Simulation summary

When a two-dimensional crystal of Mo1 S6 V1 W1 is calculated with DFT (LDA), the work function φ is 6.03 eV. When α-FeF3 ((0001)-plane biaxial strain: +1.5%) is calculated with PET-OMat-S (machine-learned potential), the highest Gamma-point phonon wavenumber of the calculated cell is 624.7 cm^-1, the E(ε) − E(0) is 0.754 meV atom⁻¹ and the mean biaxial stress (tension positive) is 0.574 GPa. When Bi1 Li5 O1 (No. 216) is calculated with r2SCAN+D4, the volume is 17.4 A^3/atom. We ran DFT (r2SCAN) on Au1 Mn1 (No. 221) (remark: not the ground state) and found that its formation energy from the elements is -0.31 eV atom⁻¹. When A15 V3Ga (external pressure of 8 GPa) is calculated with MACE-MPA-0 (machine-learned potential), the volume is 12.8 A^3/atom. We ran DFT (r2SCAN) on Al6 C10 Hf3 Zr3 (No. 156) ((11-20)-plane biaxial strain: +1.5%) and found that its ε⊥ (normal to the (11-20) plane) is -0.665 %. We ran DFT (PBEsol) on Hf1 O6 Pb2 Ti1 (No. 25) and found that its volume is 13.4 A^3/atom. When S1 Se3 Sn1 Zr1 (No. 156) ((0001)-plane biaxial strain: +2.4%) is calculated with SevenNet-l3i5+D3(BJ) (machine-learned potential), the E(ε) − E(0) is 9.843 meV atom⁻¹ and the mean biaxial stress (tension positive) is 2.582 GPa. We ran DFT (LDA) on As2 Na1 Sn2 (No. 166) (uniaxial strain ε = +2.4% along [1-100]) and found that its calculated band gap is 0.00 eV. Experimentally, unstrained As2 Na1 Sn2 (R-3m) has a band gap of 0 eV (a metal, no gap). When gamma-Ge3N4 is calculated with HSE06@PBE, the calculated band gap is 3.42 eV. When a sheet of WTe2 is calculated with DFT (LDA), the calculated band gap is 1.24 eV. We ran PET-OMat-S (machine-learned potential) on fluorite-type SnO2 (Fm-3m) and found that its frequency of the lowest Γ-point optical mode (negative values denote imaginary frequencies) is 284.1 cm^-1. When Sc4AlN5 (R-3m) (-0.5% uniaxial strain along [11-20]) is calculated with DFT (PBE), the calculated band gap is 0.17 eV. We ran DFT (PBEsol) on C6 Ta4 Ti1 W1 (No. 156) and found that its formation energy from the elements is -0.58 eV atom⁻¹. When Hf1 N4 Zr3 (No. 12) (uniaxial strain ε = -1% along [100]) is calculated with DFT (r2SCAN), the distance from Zr to its farthest first-shell neighbor is 2.316 angstrom and the average lateral strain is 0.291 %. When Ti2V2AlN3 (P63mc) is calculated with DFT (PBE), the density of states within about 0.4 eV of the Fermi energy is 0.571 states/eV per atom.